Simulation summary

| formula | space group | case | lab value | theory | remark | result |
|---|---|---|---|---|---|---|
| H2TiTeO6 | R-3 | - | - | MACE-MPA-0 (machine-learned potential) | - | average volume per atom 8.9 Å^3/atom |
| NbW2S5Se | - | sheet, -1.5% uniaxial strain along a shortest lattice vector | - | GGA-PBEsol | doubtful | work function Φ 5.76 eV |
| GeTe | F-43m | - | GeTe (R3m): optical gap 0.8 eV (crystalline, approximate absorption edge, probably Burstein-shifted above the true gap) | HSE | doubtful: the step to a band edge, which was taken from another method's bands, may not hold here | calculated band gap 0.00 eV |
| CuPt-type InGaP2 | - | - | band gap 1.8 eV (CuPt-ordered, 298 K, spontaneously ordered sample, approximate value) | GW (G₀W₀@PBE) | - | calculated band gap 1.46 eV |
| monoclinic InSe | - | - | - | PET-OMat-S+D3(BJ) (machine-learned potential) | - | lowest zone-centre optic mode frequency (negative when imaginary) 39.72 cm⁻¹ |
| HgAs2O6 | P-31m | under biaxial strain of +2.25% in the (0001) plane | - | GGA-PBEsol | doubtful | mean clamped-ion dielectric constant 5.399; n_∞ (orientational average) 2.324 |
| GeSi3C6 | Cm | under biaxial strain of -1% in the (001) plane | - | rSCAN | - | density of states within about 0.2 eV of the Fermi energy 0.158 states/eV per atom |
| TaWS2Se2 | P-6m2 | under biaxial strain of -1.5% in the (0001) plane | - | optB88-vdW | - | density of states within about 0.2 eV of the Fermi energy 0.456 states/eV per atom; E_strain 6.882 meV atom⁻¹; average in-plane normal stress (+ tensile, − compressive) -3.688 GPa |
| TiNbN2 | P2/m | - | - | r²SCAN | - | average volume per atom 10.3 Å^3/atom |
| Mg2SSe | P4/mmm | -1.5% uniaxial strain along [110] | - | r²SCAN | - | lowest zone-centre optic mode frequency (negative when imaginary) 103.8 cm⁻¹ |
| ScTi6V | P-6m2 | - | - | GGA-PBEsol | - | heat of formation 0.10 eV atom⁻¹ |
| LiInSnSb2 | P-4m2 | - | - | GGA-PBEsol | doubtful: it includes the strain energy of another functional's geometry | heat of formation 0.01 eV atom⁻¹ |
| NiAs-type CrAs | P63/mmc | - | CrAs (MnP type, Pnma): ordered moment 1.67 μB (for Cr, double-helix order) | DFT-LDA | - | density of states within about 0.2 eV of the Fermi energy 0.717 states/eV per atom; average Fermi velocity 3.106 10⁵ m/s; near-E_F spin polarization 18.49 %; maximum site-projected spin moment 2.027 μ_B |
| Ge2SSe | Pmc21 | - | - | rev-vdW-DF2 | - | average volume per atom 22.3 Å^3/atom |
| GeSb2Te4 | R-3m | -2.25% uniaxial strain along [1-100], other dimensions held | - | MACE-MPA-0 (machine-learned potential) | - | E_strain 2.969 meV atom⁻¹; uniaxial tensile stress (negative in compression) -1.420 GPa |
| Pb2CGe | P3m1 | - | - | GGA-PBE | without LO-TO splitting | highest Γ-point phonon frequency 556 cm⁻¹ |
| trigonal IrTe2 | - | - | IrTe2 (C2): volume 23.77 Å³/atom (100 K, diffraction) | RPBE | - | average volume per atom 26.8 Å^3/atom |
| Mn2Ni4ZnGe | C2/m | ε_[001] = +2.4%, uniaxial | - | GGA-PBEsol | - | density of states within about 0.2 eV of the Fermi energy 0.542 states/eV per atom; near-E_F spin polarization -9.75 %; maximum site-projected spin moment 3.232 μ_B; E_strain 2.450 meV atom⁻¹; uniaxial tensile stress (negative in compression) 2.763 GPa |
| MgGe2PbO5 | P3m1 | - | - | rSCAN | doubtful: the gap is so narrow that the bands may be crossed or inverted | calculated band gap 0.03 eV |
| SiC | P3m1 | ε_[0001] = +3%, uniaxial | unstrained SiC (phase not stated): hole mass 1 m_e (mean value) | GFN1-xTB (tight binding) | - | hole effective mass m_h* harmonically averaged over directions 0.905 m_e; E_strain 13.00 meV atom⁻¹; uniaxial tensile stress (negative in compression) 12.12 GPa |
| CrVSe4 | Cmmm | at 5 GPa | - | DFT-LDA | - | cell length a 8.090 Å; b-axis length 8.131 Å; lattice parameter c 3.279 Å; crystallographic density D_x 6.448 g cm⁻³; nearest-neighbor distance averaged over all atoms 2.345 Å; average distance from the Cr site to its 6 nearest neighbors 2.339 Å |
| TiSiC2 | R3m | under biaxial strain of +1.5% in the (0001) plane | - | GGA-PBEsol | - | cell length a 3.217 Å; lattice parameter c 15.86 Å; crystallographic density D_x 3.503 g cm⁻³; nearest-neighbor distance averaged over all atoms 1.937 Å; d_min(Si–first shell) 1.901 Å; d_max from Si to its first coordination shell 1.943 Å |
| stishovite (SiO2) | - | - | shear modulus 220 GPa (stishovite (rutile structure), 298 K, isotropic average), Young's modulus 536.2 GPa (stishovite), C11 453 GPa (stishovite (rutile structure), 298 K), C12 211 GPa (stishovite (rutile structure), 298 K), C13 203 GPa (stishovite (rutile structure), 298 K) | GGA-PBEsol | - | Hill shear modulus 205.7 GPa; aggregate Young's modulus Y (VRH) 500.1 GPa; C11 416.4 GPa; C12 202.2 GPa; C13 187.9 GPa |
| CaLaCoO4 | P212121 | - | - | PBE+U | - | average volume per atom 14.9 Å^3/atom |
| BaZnCO3F2 | P63/m | under biaxial strain of +1.5% in the (10-10) plane | - | GGA-PBEsol | doubtful | hole effective mass m_h* harmonically averaged over directions 4.846 m_e |
| In3AlP4 | P-4m2 | same cell size and shape as Ga3AlP4 | In3AlP4 (alloy, P63mc): band gap 2.05 eV (nanostructure, 300 K, cathodoluminescence) | HSE06@PBE | - | calculated band gap 1.96 eV |
| Al2PAs | P3m1 | - | - | PET-OMat-S+D3(BJ) (machine-learned potential) | - | Hill shear modulus 42.16 GPa; aggregate Young's modulus Y (VRH) 107.6 GPa; C11 141.5 GPa; C12 58.02 GPa; C13 38.92 GPa; C33 164.4 GPa |
| Cd3ZnS2Se2 | Pm | - | - | GGA-PBEsol | - | cell length a 7.155 Å; b-axis length 4.128 Å; lattice parameter c 7.183 Å; crystallographic density D_x 5.190 g cm⁻³; nearest-neighbor distance averaged over all atoms 2.455 Å; ∠(a, c) of the conventional cell 109.6 deg |
| Cu2AlGaO4 | P-31m | - | - | PBE+D3 | - | effective mass of electrons 0.57 m_e |
| BaSrZr2O6 | Cmmm | - | - | GGA-PBE | - | heat of formation -3.29 eV atom⁻¹ |
| ZrTiNbN3 | P3m1 | - | - | rSCAN | doubtful: it includes the strain energy of another functional's geometry | heat of formation -1.64 eV atom⁻¹ |
| andalusite (Al2SiO5) | - | ε_[001] = +4.5%, uniaxial | - | MACE-MPA-0+D3(BJ) (machine-learned potential) | - | E_strain 17.19 meV atom⁻¹; uniaxial tensile stress (negative in compression) 11.13 GPa |